## indium orthophosphate [Imma, no. 74]
r²SCAN results
formation energy: -2.21 eV per atom

## ZrNbC2 [R-3m], (10-14) surface
r²SCAN results
work function Φ: 3.53 eV

## LiCaAlN$_2$ [P2$_1$/c, no. 14]
DD-r²SCANH results
offset of the lowest direct gap above the band gap computed with DD-r²SCANH: 0.02 eV

## Hf$_2$W$_3$Al [R-3m, no. 166]
r²SCAN results
formation energy: -0.16 eV per atom

## BaCoGa6 [P4/mmm], (111) surface, no spin
PBEsol results
work function Φ: 3.31 eV

## W$_3$TcC$_4$ [P-6m2, no. 187]
r²SCAN results
net magnetic moment μ: 0.00 Bohr magnetons per atom

## Ag$_8$MnIn$_7$Te$_{12}$Se$_3$I [P1, no. 1]
r²SCAN+rVV10 results
formation energy: -0.36 eV per atom

## Ag$_7$ZnMnIn$_7$Te$_{12}$Se$_4$ [P1, no. 1]
r²SCAN+rVV10 results
net magnetic moment μ: 0.00 Bohr magnetons per atom

## BaTi6O12 [I4/m], (110) surface
r²SCAN results
r2SCAN energy change on adsorption of H$_2$ without dissociation: -0.09 eV

## ScCoGe [P-62m]
r²SCAN results
energy cost of the most favourable interchange of two atoms of different species: 1.69 eV

## strontium iron molybdenum oxide [I4/m, no. 87], neutral oxygen vacancy defect
r²SCAN results
M$_{tot}$(with vacancy) − M$_{tot}$(pristine): -2 μB

## Co2NiGe3 [P212121]
r²SCAN results
cell volume per atom: 12.2 Å³/atom

## Ag$_8$HgIn$_8$GeTe$_7$S$_7$ [P1, no. 1]
HSEsol results
net magnetic moment μ: 0.00 Bohr magnetons per atom

## Pt$_4$Si [I4$_1$/amd, no. 141], (001) slab
r²SCAN results
specific surface energy: 1.67 J/m^2

## NiRuSbTe$_3$ [P2$_1$, no. 4]
r²SCAN results
formation energy: -0.23 eV per atom

## NaLiCaI$_4$ [Pnma, no. 62]
r²SCAN+U, at the ground state's structure results
Ce(III) 5d level depth below E$_C$ (est.): 2.15 eV

## Y2ScTiGe2 [Cmcm]
r²SCAN results
net magnetic moment μ: 0.49 Bohr magnetons per atom

## GdAg$_7$Mn$_7$InF$_{48}$ [P1, no. 1]
r²SCAN+U results
formation energy with respect to competing phases: 24 meV atom⁻¹

## W$_2$Pb [I4/mmm, no. 139]
r²SCAN results
net magnetic moment μ: 0.00 Bohr magnetons per atom

## Ca$_2$FeAlO$_6$ [P2$_1$/c, no. 14]
r²SCAN+U results
maximum local moment m$_{max}$: 2.69 μB
spontaneous magnetization: 0.00 T
energy advantage of parallel spin alignment over the best alternative arrangement: -10 meV per magnetic atom

## Ta$_4$Pt$_5$Ge$_5$ [I-4, no. 82]
HSE06 results
theoretical minimum direct band gap: 2.02 eV
theoretical band gap including spin-orbit coupling: 1.64 eV

## Li3Ni6Cu3Si4 [F-43m]
r²SCAN results
compression modulus: 164 GPa

## CaNd$_3$Ru$_4$O$_{12}$ [Pm, no. 6], neutral oxygen vacancy defect, O-rich
r²SCAN results
formation enthalpy: 4.12 eV

## HfC [P63/mmc]
r²SCAN results
cell volume per atom: 12.9 Å³/atom

## NaLa$_3$SiS$_3$ [I4$_1$32, no. 214]
r²SCAN results
net magnetic moment μ: 0.00 Bohr magnetons per atom

## tungsten diboride [R-3m, no. 166]
PBEsol results
ρ$_{calc}$: 12.37 g cm⁻³
formation energy with respect to competing phases: 9 meV atom⁻¹
Fermi-level density of states: 0.29 per eV per atom
observed: WB2 (hexagonal): density = 12.75 g/cm³

## Rb$_4$Mg$_3$Cl$_{10}$ [I4/mmm, no. 139]
r²SCAN+rVV10 results
position of the hole polaron level relative to the valence band edge: 2.51 eV
hole self-trapping energy: 0.72 eV

## Zn$_2$InNbN$_4$ [Pm, no. 6]
r²SCAN+rVV10 results
net magnetic moment μ: 0.00 Bohr magnetons per atom

## iron monosilicide [Pm-3m, no. 221], (221) slab, spin-unpolarized
r²SCAN results
specific surface energy: 2.39 J/m^2

## SnSb$_2$Te$_4$ [R-3m, no. 166]
optB86b-vdW results
ρ$_{calc}$: 6.37 g cm⁻³
formation energy with respect to competing phases: 1 meV atom⁻¹
observed: density = 6.493 g/cm³ (trigonal, calculated from lattice parameters)

## K$_2$AgBi [Cmcm, no. 63]
r²SCAN+rVV10 results
cell volume per atom: 34.7 Å³/atom
observed: K2AgBi (C2221): volume = 35.01 Å³/atom (diffraction)

## Sc$_8$CN$_3$ [R-3m, no. 166]
r²SCAN results
compression modulus: 102 GPa